Simulation summary

Crystal  Symmetry  System  Functional  Remark  Result  measured
α-MgSO₄  -  (001) in-plane biaxial strain of -1.5%  r²SCAN  -  lattice constant a 5.094 Å; lattice constant b 7.757 Å; lattice constant c 6.502 Å; density 3.111 g/cm³; mean distance to the nearest neighbour 1.554 Å; shortest distance from Mg to its first shell of neighbours 1.992 Å  MgSO4 (Cmcm): a = 5.175, b = 7.876, c = 6.495 Å (300 K, neutron powder diffraction, on the paper's own axes); unstrained MgSO4 (Cmcm): density = 2.93 g/cm³
Ge₂Si  I4/mmm  -  PW91  doubtful: it includes the strain energy of another functional's geometry  energy relative to the Imm2 structure 439.9 meV/atom  -